r²SCAN gives Fe3Si [Fm-3m] a magnetization M of 1.5 μB per atom. When Fe3Si (Fm-3m) is measured, the net moment is 1.2 μB/atom (roughly). r2SCAN+rVV10 gives CdSnGe2O7 [C2, No. 5] (-1.6% biaxial strain in the (001) plane) a cell volume per atom of 13 A^3/atom. PBE predicts that MgCo6Ge6 [P6/mmm] (-1% biaxial strain in the (10-10) plane) has a cell volume per atom of 13 A^3/atom. As measured, unstrained MgCo6Ge6 (P6/mmm) has a volume of 13.27 Å³/atom (diffraction). MACE-MPA-0 (machine-learned potential) predicts that NiAl2B6 [R-3m, No. 166] has a Hill shear modulus of 51.23 GPa, a VRH-averaged elastic modulus E of 142.6 GPa, a C11 of 402.0 GPa, a C12 of 198.7 GPa, a C13 of 109.4 GPa and a C33 of 360.4 GPa. PBEsol+SOC predicts that cotunnite-type CaF2 has a calculated band-gap energy of 7.2 eV. As measured, CaF2 (fluorite, Fm-3m) has a band gap of 12.0 eV. PBEsol predicts that baddeleyite-type HfO2 (+3% biaxial strain in the (001) plane, other dimensions held) has an electron band mass of 1.46 m₀. HSE06@PBE gives Zn2Sn3O8 [P63mc, No. 186] a calculated band-gap energy of 3.2 eV. PBEsol gives CsCl-type RbBr [Pm-3m, No. 221] (on the lattice of CsBr) a static dielectric constant κ of 14. Measurements on unstrained RbBr (Fm-3m) find a static permittivity of 4.86 (298 K).